Computed values

When TaPbSe2 (P-6m2, #187) is calculated with PBE, the near-Fermi-level density of states (DOS, window half-width ≈ 0.2 eV) is 0.414 states/eV per atom and the Fermi velocity averaged over the Fermi surface is 5.080 10⁵ m/s. When a 2D sheet of CoBr2 (+1.5% in-plane biaxial strain) is calculated with SevenNet-l3i5 (machine-learned potential), the E_strain is 2.963 meV per atom and the avg. in-plane σ2D (tension > 0) is 0.772 N/m. When a 2D sheet of Hf2S2SeTe is calculated with PBE (remark: doubtful), the ionisation energy is 5.21 eV. We ran PET-OMAD-S (machine-learned potential) on ordered Sc0.6Al0.4N (C2/m, #12) (remark: without LO-TO splitting) and found that its highest optical phonon frequency at Γ is 725 cm⁻¹. When Cd3ZnTe2Se2 (Pm) (-2.25% biaxial strain in the (001) plane, other dimensions held) is calculated with PBE+D4, the electron effective mass m* is 0.07 m0. When tetragonal PbO (ε_biax = -1.5% in the (001) plane) is calculated with rev-vdW-DF2, the V/N is 20.4 A^3/atom. In the lab, unstrained PbO (P4/nmm) shows a volume of 19.68 Å³/atom (77 K, diffraction). We ran GFN1-xTB (tight binding) on In3BP2As2 (Cm) (remark: without LO-TO splitting) and found that its highest optical phonon frequency at Γ is 635 cm⁻¹. We ran LDA on PbTiO4 (Cmmm, #65) (ε_biax = -1.2% in the (001) plane) and found that its hole conductivity effective mass (directional harmonic mean) is 1.689 m0, its E_strain is 3.572 meV per atom and its mean in-plane stress (negative in compression) is -3.696 GPa. When In3As2Sb (I-4m2, #119) is calculated with PBE0, the calculated band gap is 0.70 eV. We ran r2SCAN on ScBN2 (Cm, #8) (at the lattice parameters of AlBN2) and found that its near-Fermi-level density of states (DOS, window half-width ≈ 0.4 eV) is 0.171 states/eV per atom. We ran PBE on NaGa4 (I4/mmm, #139) and found that its ρλ along the c-axis is 46.68 10⁻¹⁶ Ω m². We ran r2SCAN on Tl2MnNb6O18 (P-3m1, #164) and found that its maximum atom-resolved spin moment is 2.790 μ_B. When a 2D sheet of ordered W0.5Mo0.5O3 (+1.5% in-plane biaxial strain) is calculated with HSE06@PBE (remark: doubtful), the electron affinity is 6.65 eV. We ran PBE+U on Co2HfO5 (Cmcm, #63) and found that its V/N is 12.2 A^3/atom. We ran PBE on ZrSi2O6 (C222) (remark: doubtful) and found that its hole conductivity effective mass (directional harmonic mean) is 1.998 m0. When ZrSiO4 (Cmmm, #65) (at the lattice parameters of ZrGeO4) is calculated with PBEsol (remark: without LO-TO splitting), the highest optical phonon frequency at Γ is 746 cm⁻¹. In the lab, unstrained ZrSiO4 (zircon, tetragonal, I41/amd) shows a highest zone-centre phonon of 1008 cm⁻¹ (Raman spectroscopy).